{"formula": "hexagonal CrB2", "sg": "P63/mmc, #194", "xc": "PBEsol", "bulk modulus [GPa]": 300, "lab value": "CrB2 (P6/mmm): bulk modulus = 228 GPa"}
{"formula": "hexagonal CdS", "sg": "P63mc, #186", "xc": "HSE06@PBE", "calculated smallest direct gap [eV]": 1.982, "lab value": "CdS (sphalerite, F-43m): band gap = 2.42 eV (298 K)"}
{"formula": "trigonal FeCo5Pd2", "sg": "P3m1, #156", "xc": "EAM (force field)", "bulk modulus [GPa]": 172}
{"formula": "Ag5CuSn2", "sg": "Pmm2", "case": "+3% biaxial strain in the (001) plane", "xc": "MACE-MPA-0 (machine-learned potential)", "volume [Å³/atom]": 19.1}